1. iron pyrite (FeS2): rVV10 volume 14 Å³ per atom [observed: volume 13.25 Å³/atom (diffraction)]
2. CsSc(SeO3)2 (Pnma): r²SCAN+rVV10 volume 17 Å³ per atom [observed: volume 17.12 Å³/atom (298 K, diffraction)]
3. Na2O13Ti6 (C2/m): vdW-DF2 volume 13 Å³ per atom [observed: volume 12.20 Å³/atom (diffraction)]
4. Cr2N (P-31m): HSEsol volume 10 Å³ per atom [observed: volume 9.97 Å³/atom (diffraction)]
5. Cl3Sc (R-3): BLYP (remark: it relaxed far from the starting structure) volume 50 Å³ per atom [observed: volume 26.11 Å³/atom (293 K, diffraction)]
6. B4K2O7 (P-1): r²SCANh volume 12 Å³ per atom [observed: volume 11.92 Å³/atom (diffraction)]
7. GdFeO3-type O3TiY: DFT (PBE) volume 12 Å³ per atom [observed: volume 11.47 Å³/atom (127 K, diffraction)]
8. C14 HfMn2: r²SCAN+D4 volume 16 Å³ per atom [observed: volume 14.79 Å³/atom (diffraction)]
9. Nb3Se5Cl7 (P21/m): RPBE (remark: it relaxed far from the starting structure) volume 39 Å³ per atom [observed: volume 24.81 Å³/atom (diffraction)]
10. GeTe4Zr (Cmc2_1): r²SCAN0 volume 31 Å³ per atom [observed: volume 29.04 Å³/atom (150 K, diffraction)]
11. BLi2Pt3 (P4_332): LAK volume 13 Å³ per atom [observed: volume 12.84 Å³/atom (diffraction)]
12. Magnéli phase O9V5: HSE06+D3 volume 10 Å³ per atom [observed: volume 10.09 Å³/atom (diffraction)]